DFT results

AsBiMn2O6 (Cmc2_1) / PBE+U / lattice constant a: 8.429 Å / lattice constant b: 12.32 Å / lattice constant c: 5.480 Å
F3Y (Pnma), (001)-plane biaxial strain: +3% / DFT (PBE) / longest distance from Y to its first shell of neighbours: 2.410 Å / strain normal to the (001) plane: -7.395 %
Co3NiRu4 (P4/mmm), same cell size and shape as Fe4Co3Ni / DFT (PBE) / mean distance to the nearest neighbour: 2.459 Å / mean distance from the Ru site to its 8 nearest neighbours: 2.464 Å
GaLaSe3 (R3c) / PBE+D3(BJ) / theoretical smallest direct gap: 1.953 eV
Fe4Mn (I4/mmm), (001)-plane biaxial strain: -2% / SCAN / net magnetic moment: 2.55 μB/atom
ordered Sn0.5Ge1.5SiN4 (Pm), +1.6% strain applied along the [100] axis / PBE+D3(BJ) (remark: doubtful) / hole mass (harmonic mean over directions): 1.798 m_e
Ga3O14Si2Sr3Ta (P321) / DFT (r2SCAN) / theoretical smallest direct gap: 4.773 eV
full-Heusler TaFe2Al (Fm-3m) / DFT (r2SCAN) / bulk modulus: 240 GPa
Ga2Li2Na (I4/mmm) / DFT (PBEsol) / formation energy: -0.04 eV/atom
Br4CoNi, isolated sheet / LDA+U / net magnetic moment: 0.83 μB/atom
PbTiO3 (Pm-3m), on the lattice of BaTiO3 / DFT (PBE) / Poisson's ratio (Hill average): 0.265 / longitudinal speed of sound in a polycrystal: 5.646 km/s / transverse speed of sound in a polycrystal: 3.194 km/s / elastic Debye temperature: 449.0 K; vs measured: unstrained PbTiO3 (tetragonal perovskite, P4mm): Poisson's ratio 0.2; unstrained PbTiO3 (P4mm): Debye temperature 337 K (polycrystal, calorimetric, specific heat)
Ga6LaPd (P4/mmm), (110)-plane biaxial strain: -2.4% / PET-OMAD-S (machine-learned potential) / energy relative to the unstrained cell: 5.931 meV/atom / mean in-plane stress, positive in tension: -2.058 GPa
In4PbSiP4 (Amm2) / PET-OMAD-S (machine-learned potential) / lowest optical phonon at the zone centre (negative if imaginary): 24.88 cm⁻¹
In3Al2GaN3As3 (Cm) / DFT (PBEsol) / density of states within about 0.4 eV of the Fermi level: 0.092 states/eV per atom
rock-salt HfC (Fm-3m) / DFT (r2SCAN) / density: 12.71 g/cm³ / mean distance to the nearest neighbour: 2.317 Å / lattice constant a: 4.634 Å / mean distance from the Hf site to its 6 nearest neighbours: 2.317 Å; vs measured: density 12.76 g/cm³ (cubic, theoretical (fully dense)), a = 4.638 Å
AlSn (P-6m2) / WC / theoretical band gap: 0.00 eV